Computed values

NaNbSe2 (space group P63/mmc) by r²SCAN+rVV10 => formation energy from the elements -1.20 eV/atom
NbCo₂B (space group P2₁/c) by r²SCAN => volume per atom 10.8 Å³/atom
GdRhWO₆ (space group P-31c) by r²SCAN+U (remark: the magnetic order is undecided) => net spin moment 0.78 μB per atom
magnesium selenate (MgSeO₄) (space group Cmcm) by r²SCAN => electronic part of the relative permittivity at the r²SCAN level 2.82
Na₂MnCl₄ (space group Pbam) by r²SCAN+rVV10 => net spin moment 0.00 μB per atom
CaCuGe₂O₆ (space group C2/c) by r²SCAN+rVV10 => net spin moment 0.00 μB per atom
manganosite (manganese monoxide) by r²SCAN+U => theoretical band gap 1.35 eV; vs experiment: band gap 3.6 eV (manganosite)
FeTe (space group P42/mmc) by PBE, unrelaxed => average altermagnetic spin-splitting energy at the PBE level 0.146 eV, largest altermagnetic splitting between spin-up and spin-down bands in PBE 0.70 eV, direction-maximized transport spin polarization P_max (GGA-PBE) 37 %, max. site magmom (PBE) 2.88 Bohr magnetons
beryllium arsenide (Be₃As₂) (space group I4₁/acd) by r²SCAN+rVV10 => theoretical density 3.99 g/cc, signed distance to the hull of all other phases (positive above) -29 meV/atom, E_coh per atom 3.73 eV/atom
RbSn (space group P4₂/nmc) by r²SCAN => volume per atom 44.4 Å³/atom; vs experiment: RbSn (I41/acd): volume 41.50 Å³/atom (295 K, diffraction)
MnPdBe₂ (space group Fm-3m) by r²SCAN => formation energy from the elements -0.36 eV/atom
anti-Ruddlesden–Popper Ca₄Bi₂O by r²SCAN+rVV10 => shear modulus 35 GPa, Young's modulus E 85 GPa
LiIr3 (space group P63/mmc) by r²SCAN => formation energy from the elements -0.02 eV/atom
Au₂O(SO₄) (space group Cmme) by r²SCAN+rVV10 => formation energy from the elements -0.52 eV/atom
VTeS (space group C2/m) by r²SCAN (remark: the magnetic order is undecided) => max. atomic moment 1.37 Bohr magnetons, μ0M 0.23 T, unsigned degree of spin polarisation at EF 70 %, ferromagnetic stabilization energy relative to the lowest competing magnetic order 1 meV per magnetic atom
Ni₂AuSn₄ (space group R-3m) by r²SCAN => theoretical band gap 0.00 eV
CuVO(PO4) (space group Cc) by r²SCAN+rVV10 => net spin moment 0.12 μB per atom
NaMg₂InSe₄ (space group R-3m) by HSE06 => theoretical Eg (direct) 2.49 eV
TlAgHgTe₂ (space group Pnma), no spin by r²SCAN+rVV10 => shear modulus 4.9 GPa, Young's modulus E 14 GPa
Na₂ZnH₄ (space group Fddd) by r²SCAN => net spin moment 0.00 μB per atom
LuAuSe₂ (space group Pnnm) by r²SCAN+rVV10 => net spin moment 0.00 μB per atom
Lu₂Ag₂CdS₅ (space group C2/m) by HSE06 => theoretical band gap 1.96 eV
AgHF3 (space group Pnma), bands: r2scan by constrained RPA (on r²SCAN's bands without spin) => U_cRPA (frontier d bands) 4.0 eV, correlation strength U/W of the frontier d bands from constrained RPA 2.52, energy cost of moving an electron between two ions divided by the hopping broadening of its orbitals 2.55
Tl2Cu2MgO4 (space group I4/mmm) by r²SCAN+rVV10 => net spin moment 0.00 μB per atom